Simulation summary

Crystal, Symmetry, Case, experiment, Method, Remark, Result
TlPbI3 (thallium lead iodide), "Pnma, no. 62", -, TlPbI3 (Cmcm): volume = 40.81 Å³/atom (diffraction), PET-MAD-S 1.6 (machine-learned potential), -, volume 41.7 A^3/atom
Mg3P2O8, "Cmce, no. 64", -, -, PBEsol, -, electron effective mass 0.43 m₀
ZrWMn4, "F-43m, no. 216", -, -, r²SCAN, -, volume 13.1 A^3/atom
C4N5S3, P-1, at 4 GPa, -, HSE06+D3(BJ), -, "near-Fermi-level density of states (DOS, window half-width ≈ 0.4 eV) 0.115 states/eV per atom"
Zn3Cd3SSe5, "P3m1, no. 156", -, -, HSE06, -, "calculated direct gap E_g,dir 1.648 eV"
Mg3Cd2Zn3O8, "Cm, no. 8", -, -, r2SCAN+rVV10, -, directionally averaged hole effective mass (harmonic mean) 1.013 m₀
Cs2CaCd2S4, "C2/m, no. 12", -, -, PBEsol, -, electron effective mass 0.27 m₀
Rh2Ir3Pt3, C222, -, -, PBEsol, -, "near-Fermi-level density of states (DOS, window half-width ≈ 0.2 eV) 1.242 states/eV per atom"
AgGaOS, "P2_1/c, no. 14", -, -, r²SCAN, -, calculated VBM–CBM gap 1.04 eV
AgAlS2, P3m1, -, -, LDA, -, directionally averaged hole effective mass (harmonic mean) 0.693 m₀
Mg3VNi4, "R-3m, no. 166", -1.6% uniaxial strain along [11-20], -, SevenNet-l3i5 (machine-learned potential), -, volume 13.5 A^3/atom
LaClAt2, R3m, "+3% biaxial strain in the (0001) plane, other dimensions held", -, HSE06+D3, -, "calculated direct gap E_g,dir 2.976 eV; directionally averaged hole effective mass (harmonic mean) 0.595 m₀"
C2H4N4, Cc, -, -, HSE06+D3(BJ), doubtful: it includes the strain energy of another functional's geometry, enthalpy of formation 0.03 eV per atom
Ti3Pd2PtGe2Si, "Amm2, no. 38", +2% uniaxial strain along [001], -, LDA, -, calculated VBM–CBM gap 0.00 eV
MgHg3Se2Te2, Cmm2, -, -, HSE06, -, R(589 nm) 29.82 %; refractive index at a wavelength of 589 nm 3.341; refractive index at a wavelength of 193 nm 2.152; extinction coefficient k at 193 nm 1.509
γ-selenium dioxide, "Pmc2_1, no. 26", -, -, LDA, -, "calculated direct gap E_g,dir 3.531 eV"
CuCd2GaSe4, "Pmn2_1, no. 31", -, -, M11, -, "calculated direct gap E_g,dir 5.942 eV; median ħω of optical transitions 10.93 eV"
CoAu4Cu5, P3m1, -, -, EAM (force field), -, volume 14.3 A^3/atom
MgO (magnesium oxide), -, -, band gap = 7.8 eV (direct), LDA, -, calculated VBM–CBM gap 4.59 eV
Ni3PdRu4Bi8, "P-3m1, no. 164", -, -, PET-OMat-S (machine-learned potential), without LO-TO splitting, highest optical phonon frequency at Γ 206 1/cm
PbSn4Te5, "R-3m, no. 166", -, -, HSE06, -, "calculated direct gap E_g,dir 0.421 eV"
Ti4CoAu, "P4/mmm, no. 123", -, -, MACE-MPA-0 (machine-learned potential), -, G_Hill 53.98 GPa; isotropic Young's modulus in the Voigt–Reuss–Hill (VRH) scheme 144.7 GPa; C11 233.4 GPa; C12 99.15 GPa; C13 127.4 GPa; C33 185.2 GPa
Al3P2As, "P3m1, no. 156", at 1 GPa, -, B3PW91, -, "calculated direct gap E_g,dir 3.715 eV"
Sr2CoH5, "I4mm, no. 107", -, -, r²SCAN, -, "ρ 3.873 g cm⁻³; average nearest-neighbour interatomic distance 1.839 angstrom; unit-cell edge length a 5.221 angstrom; lattice parameter c 7.524 angstrom; ⟨d_NN⟩ (Co site, 5-fold coordination) 1.582 angstrom"
Sr2MgTe3, "P-3m1, no. 164", -, -, PET-OMAD-S (machine-learned potential), -, G_Hill 22.79 GPa; isotropic Young's modulus in the Voigt–Reuss–Hill (VRH) scheme 57.29 GPa; C11 65.33 GPa; C12 24.71 GPa; C13 26.42 GPa; C33 67.62 GPa
BaCuAs, I41md, -, -, PBEsol, -, unit-cell edge length a 4.402 angstrom; lattice parameter c 14.82 angstrom; ρ 6.377 g cm⁻³; average nearest-neighbour interatomic distance 2.750 angstrom
MoCl6, "P-31m, no. 162", at 2 GPa, -, rev-vdW-DF2, -, volume 22.1 A^3/atom
ZrMnZn3Hg, "R3m, no. 160", -, -, PBEsol, -, volume 15.8 A^3/atom
CdSiP2, P-4m2, -, "CdSiP2 (chalcopyrite, I-42d): hole mass = 0.7 m_e", PBEsol, -, directionally averaged hole effective mass (harmonic mean) 0.212 m₀; median ħω of optical transitions 3.988 eV
NaO2Cl, Cmcm, -, NaO2Cl (C2/c): density = 2.5 g/cm³, PBEsol, -, "ρ 2.527 g cm⁻³; average nearest-neighbour interatomic distance 1.780 angstrom; unit-cell edge length a 5.656 angstrom; length of lattice vector b 6.369 angstrom; lattice parameter c 6.598 angstrom; ⟨d_NN⟩ (Na site, 8-fold coordination) 2.791 angstrom"
La2PdCuO6, "R-3, no. 148", -, -, PBEsol, -, volume 12.0 A^3/atom
InGa3Al4Se8, P3m1, -, -, rev-vdW-DF2, -, enthalpy of formation -0.64 eV per atom